We ran MACE-MPA-0 (machine-learned potential) on Sc2AuGa3 [P3m1] and found that its average volume per atom is 18.5 Å^3/atom. We ran HSE on Ni2Ti [Fd-3m] (-0.8% [001] uniaxial strain) and found that its average volume per atom is 12.2 Å^3/atom. When GaAuSTe [I2_12_12_1] is calculated with MS-PBEl, the average volume per atom is 25.9 Å^3/atom. When CuMg2 [P6_3/mmc] is calculated with PET-OMat-S (machine-learned potential), the average volume per atom is 17.6 Å^3/atom. In the lab, CuMg2 (Fddd) shows a volume of 18.22 Å³/atom (diffraction). We ran r²SCAN on SnCoFeSi3 [C2] and found that its average volume per atom is 13.5 Å^3/atom. When ordered AlSb0.25As0.75 [P2_1] is calculated with GGA-PBEsol, the average volume per atom is 22.2 Å^3/atom. When WCuNi2 [I-4m2] is calculated with DFT-LDA, the average volume per atom is 11.6 Å^3/atom. We ran PET-OMat-S (machine-learned potential) on Ru2CoAl4 [R-3m] (+1% uniaxial strain along [11-20]) and found that its average volume per atom is 14.5 Å^3/atom. When Be2K2PAs [P-6m2] is calculated with rSCAN, the average volume per atom is 21.7 Å^3/atom. We ran rigid-ion Morse (force field) on MgBa2O3 [Immm] and found that its average volume per atom is 16.8 Å^3/atom. When ordered Ga0.5Al0.5As [Pmn2_1] is calculated with GGA-PBEsol, the average volume per atom is 22.7 Å^3/atom. We ran PET-OMat-S (machine-learned potential) on YTaGe [P4/nmm] and found that its average volume per atom is 21.2 Å^3/atom. We ran PET-MAD-S 1.6 (machine-learned potential) on AlCuSe2 [P3m1] and found that its average volume per atom is 21.9 Å^3/atom. Experimentally, AlCuSe2 (I-42d) has a volume of 21.54 Å³/atom (diffraction). We ran PET-MAD-S 1.6 (machine-learned potential) on half-Heusler PtScSb and found that its average volume per atom is 21.4 Å^3/atom. When CsYIn2Br6 [R3] is calculated with DFT-LDA (remark: doubtful: it relaxed to a cell whose proportions differ from the given one's by over 8%), the average volume per atom is 36.0 Å^3/atom. When InAl2Co6Zr3 [Immm] is calculated with HISS (remark: doubtful), the average volume per atom is 15.7 Å^3/atom. We ran HSE on AlCs2H5 [P4/mmm] and found that its average volume per atom is 19.8 Å^3/atom. We ran HSE on Ni3Ru3WMo2Nb3 [P-1] and found that its average volume per atom is 14.1 Å^3/atom. When FeLuSr2O6 [Fm-3m] is calculated with HSEsol (remark: not the ground state), the average volume per atom is 12.2 Å^3/atom. We ran GGA-PBEsol on Cu2BaGeS4 [P3_121] ((0001) plane strained biaxially by +1.6%) and found that its average volume per atom is 21.4 Å^3/atom. In experiments on unstrained Cu2BaGeS4 (P31), the volume is 21.65 Å³/atom (diffraction). When Cd2MgS2Se [Imm2] (pressurized to 1 GPa) is calculated with r2SCAN+rVV10, the average volume per atom is 24.9 Å^3/atom. We ran Stillinger-Weber (force field) on Cd2ZnHgSSe3 [Cm] and found that its average volume per atom is 25.7 Å^3/atom. When ordered Nb0.5Ta0.5C [R-3m] is calculated with DFT-LDA, the average volume per atom is 10.7 Å^3/atom. We ran GGA-PBEsol on AlBP2 [P3m1] and found that its average volume per atom is 15.8 Å^3/atom.